Calculated properties

| Formula | Space group | System | Functional | Remark | Result | observed |
|---|---|---|---|---|---|---|
| Ti2Nb3N5 | #187 | biaxial ε∥ = +0.8%, (0001) plane | LDA | - | volume 10 Å³/atom | - |
| WMoN2 | #164 | at 8 GPa | PBE | - | change in volume -2.090 % | - |
| Ge3Sn | #156 | - | r2SCAN | - | formation energy 0.1 eV/atom | - |
| Al2Ga2NAs3 | Pm | - | vdW-DF-cx | - | density of states within about 0.2 eV of the Fermi level 0.029 states/eV per atom | - |
| Sr2TiRuO6 | #123 | biaxial ε∥ = +3.6%, (100) plane | PBEsol | - | density of states within about 0.2 eV of the Fermi level 0.316 states/eV per atom; spin polarisation near the Fermi level 6.21 %; largest spin moment on one atom 0.326 μB | - |
| Nb3VO8 | #65 | - | PET-OMat-S (machine-learned potential) | - | volume 12 Å³/atom | - |
| Pb2TiMoO6 | #225 | at the lattice parameters of Ba2TiMoO6 | r2SCAN | - | density of states within about 0.2 eV of the Fermi level 0.283 states/eV per atom | - |
| Pb2CoN2 | #139 | - | MACE-MPA-0 (machine-learned potential) | not the ground state; without LO-TO splitting | highest zone-center phonon 565 cm-1 | - |
| tetragonal YOCl | - | biaxial ε∥ = +4.5%, (110) plane | PET-OMat-S+D3(BJ) (machine-learned potential) | - | energy relative to the unstrained cell 30.54 meV/atom; mean in-plane stress, positive in tension 5.831 GPa | - |
| PtNiCu6 | #123 | - | BLYP | - | calculated band gap 0.0 eV | - |
| SrAl2SnO6 | R32 | - | HSE06@PBE | - | calculated smallest direct gap 2.100 eV | - |
| Lu6Co2In | #71 | - | PBE | - | largest spin moment on one atom 0.000 μB | - |
| CsPbBr2Cl | #123 | biaxial ε∥ = -2%, (110) plane | PBE | - | volume 41 Å³/atom | - |
| ScAlO3 | #160 | - | MACE-MPA-0 (machine-learned potential) | - | shear modulus (Hill average) 96.53 GPa; Young's modulus (Hill average) 248.1 GPa; elastic constant C11 314.4 GPa; elastic constant C12 141.0 GPa; elastic constant C13 136.4 GPa; elastic constant C33 279.8 GPa | ScAlO3 (perovskite, Pnma): shear modulus 140 GPa (isotropic aggregate) |
| LaYGa2O6 | #123 | - | r2SCAN | - | formation energy -2.8 eV/atom | - |
| ZnCdGaAl3O8 | #160 | biaxial ε∥ = +0.75%, (0001) plane | MACE-MPA-0 (machine-learned potential) | - | lowest optical phonon at the zone centre (negative if imaginary) 143.2 cm⁻¹ | - |
| dhcp Al | - | - | LDA | - | volume 16 Å³/atom | Al (Fm-3m): volume 16.60 Å³/atom (diffraction) |
| RhCu | #221 | - | PBEsol | - | elastic constant C12 212.3 GPa; elastic constant C44 141.8 GPa; largest spin moment on one atom 0.674 μB; Poisson's ratio (Hill average) 0.394 | - |
| PbSnF2Cl2 | P4mm | - | LDA | without LO-TO splitting | highest zone-center phonon 296 cm-1 | - |
| Pb2ZrTiO6 | I4mm | +2.4% uniaxial strain along [001] | PET-MAD-S 1.6+D3(BJ) (machine-learned potential) | - | volume 14 Å³/atom | - |
| In4Te2SeS | #156 | biaxial ε∥ = +3%, (0001) plane | PBE+D3(BJ) | - | strain normal to the (0001) plane -2.396 % | - |
| NbRu4MoC6 | P-6m2 | - | PET-OMat-S (machine-learned potential) | - | lowest optical phonon at the zone centre (negative if imaginary) 55.51 cm⁻¹ | - |
| SnGe | #12 | - | LDA | without LO-TO splitting | highest zone-center phonon 168 cm-1 | - |
| WMoO4 | #8 | at 4.5 GPa | PBE0@PBE | - | calculated smallest direct gap 2.769 eV | - |
| MgHg5S3Se3 | #156 | - | PET-MAD-S 1.6 (machine-learned potential) | - | shear modulus (Hill average) 13.99 GPa; Young's modulus (Hill average) 38.42 GPa; elastic constant C11 69.84 GPa; elastic constant C12 44.20 GPa; elastic constant C13 36.24 GPa; elastic constant C33 79.55 GPa | - |
| Sb2AsPO10 | #5 | under uniaxial strain of -2.25% in the [001] direction | PBE | - | volume 13 Å³/atom | - |
| BaHfS3 | #194 | - | PBE | doubtful: the cell is unstable against strain in DFT | elastic constant C11 76.20 GPa; elastic constant C12 27.73 GPa; elastic constant C13 10.65 GPa; elastic constant C33 119.9 GPa; elastic constant C44 -13.63 GPa | - |
| Cu3Sn | #187 | at the lattice parameters of Au3Sn | PBE | doubtful | mean Fermi velocity 9.610 10⁵ m/s | - |
| NbO2 | #88 | under uniaxial strain of -0.8% in the [001] direction | r2SCAN | - | energy relative to the unstrained cell 0.709 meV/atom; uniaxial stress, positive in tension -2.351 GPa | - |
| Zr4S7Se | #156 | - | PBE+D3(BJ) | - | formation energy -1.6 eV/atom | - |
| HfWO5 | #26 | - | WC | - | hole mass (harmonic mean over directions) 2.522 m_e | - |
| Ti3Ta2Nb2N7 | #160 | - | LDA | - | density of states within about 0.4 eV of the Fermi level 0.431 states/eV per atom | - |